Simulation summary

Crystal	Symmetry	Case	Functional	Remark	Result	experiment
GeHgSeTe	P-6m2	-	rVV10	-	V/N 35.3 A^3/atom	-
Sn3PtS6Se2	P3m1	ε = +2.4% along [11-20], all other strain components zero	HSE12	-	computed E_g (direct) 2.250 eV	-
RbYLuF7	Amm2	-	PET-MAD-S 1.6+D3(BJ) (machine-learned potential)	-	V/N 16.6 A^3/atom	-
RhAl3S6	R-3	uniaxial strain ε = +1.6% along [0001]	DFT (PBEsol)	doubtful	mean clamped-ion dielectric constant 11.42; directionally averaged long-wavelength refractive index 3.380	-
LaBiO3	R-3	under 2 GPa	r2SCAN meta-GGA	doubtful: two programs disagree under PBEsol	c-axis length 14.57 Å	-
NaAgSe	Cmme	in the NaAgS lattice	TASK	-	computed E_g (direct) 3.419 eV	-
Au4GaAl3	P4/mmm	-	MS1	-	average DOS within approximately ±0.2 eV of the Fermi level 0.325 states/eV per atom	-
BaYTe2	P4/mmm	-	r2SCAN meta-GGA	-	ΔH_f -1.65 eV atom⁻¹	-
SrPbP	P4/nmm	-	HSE06 hybrid DFT	-	computed band-gap energy 0.00 eV	-
3R-silver aluminate	-	-	DFT-LDA	-	V/N 10.7 A^3/atom	AgAlO2 (P63/mmc): volume 11.09 Å³/atom (diffraction)
HgHf2Ti	P4/mmm	in the MgHf2Ti lattice	r2SCAN meta-GGA	-	mean nearest-neighbour distance 3.012 Å; average nearest-neighbor distance at the 12-coordinate Hg site 3.173 Å	-
CdCN2	I-42d	-	DFT (PBEsol)	-	G_VRH 11.89 GPa; modulus of elasticity (Hill average) 33.11 GPa; c11 50.64 GPa; c12 37.40 GPa; c13 65.18 GPa	-
ZrTaN	P4/nmm	-	DFT (PBEsol)	-	room-temperature resistivity 19.7 μΩ·cm	-
Ti2N2O	Cmc21	-	OFR2	-	conduction-band effective mass 0.94 m₀	-
Mg3NiO4	Pm-3m	+3% uniaxial strain along [110], other dimensions held	r2SCAN meta-GGA	-	max. Γ phonon freq. (computed cell) 555.6 cm^-1; largest local magnetic moment (spin contribution) 1.581 Bohr magnetons; E_strain 8.626 meV per atom; longitudinal stress in uniaxial tension (+) or compression (−) 9.727 GPa	-
HfSnO4	Cmmm	+1% (001) biaxial strain	DFT (PBEsol)	-	computed E_g (direct) 2.207 eV	-
Cd2Hg2S3Se	Amm2	-	DFT-LDA	doubtful: it includes the strain energy of another functional's geometry	ΔH_f -0.44 eV atom⁻¹	-
V3Mn	P4/mmm	-	DFT (PBEsol)	-	average DOS within approximately ±0.2 eV of the Fermi level 0.775 states/eV per atom; ⟨v_F⟩ 4.704 10⁵ m/s; G_VRH 90.63 GPa; modulus of elasticity (Hill average) 240.1 GPa; c11 402.9 GPa; c12 151.2 GPa	-
GaAl3N2P2	P3m1	+1.5% (0001) biaxial strain	DFT (PBEsol)	-	lowest zone-center optical phonon frequency (negative if imaginary) 76.01 cm^-1	-
GeSiO4	Cmmm	-	DFT (PBEsol)	-	computed E_g (direct) 3.068 eV	-
Li3YSc2S3Te3	P31m	+0.8% (10-10) biaxial strain	r2SCAN meta-GGA	-	lowest zone-center optical phonon frequency (negative if imaginary) 69.26 cm^-1	-
GaAlIn2SbAs3	Pmm2	-	HSE06 hybrid DFT	-	lowest zone-center optical phonon frequency (negative if imaginary) 55.87 cm^-1	-
Ta3Al5	Cmmm	-	BEEF-vdW	doubtful: it includes the strain energy of another functional's geometry	ΔH_f -0.23 eV atom⁻¹	-
Sr2RuGa	R3m	+0.75% (0001) biaxial strain	MS-PBEl	-	average DOS within approximately ±0.2 eV of the Fermi level 0.815 states/eV per atom; ⟨v_F⟩ 3.733 10⁵ m/s; E_strain 1.103 meV per atom; average in-plane stress (tensile positive) 0.727 GPa	-